First-principles data

Measurements on MnRu2Sb (Fm-3m) find an ordered moment of 4.4 μB (for Mn, neutron diffraction). According to TM, MnRu2Sb (space group Fm-3m) has an electronic DOS in a window of about ±0.2 eV centered on the Fermi energy of 0.650 states/eV per atom, a ⟨vF⟩ of 2.834 10⁵ m/s, a spin polarization around the Fermi energy of 94.36 % and a largest local magnetic moment (spin contribution) of 3.499 Bohr magnetons.
At the DFT (PBEsol) level, Mo4AlSnC2 (space group P-6m2) (using the Nb4AlSnC2 cell parameters) shows an electronic DOS in a window of about ±0.2 eV centered on the Fermi energy of 0.737 states/eV per atom.
At the DFT (PBEsol) level, TiRh5 (space group Cmmm) (at a pressure of 5 GPa) shows an electronic DOS in a window of about ±0.2 eV centered on the Fermi energy of 1.043 states/eV per atom.
According to DFT (PBEsol), Zr2RuSi2 (space group Immm) (+1% strain along [001], no Poisson relaxation) has an electronic DOS in a window of about ±0.2 eV centered on the Fermi energy of 0.569 states/eV per atom, a strain energy of 1.629 meV atom⁻¹ and a uniaxial stress σ (positive in tension) of 3.137 GPa.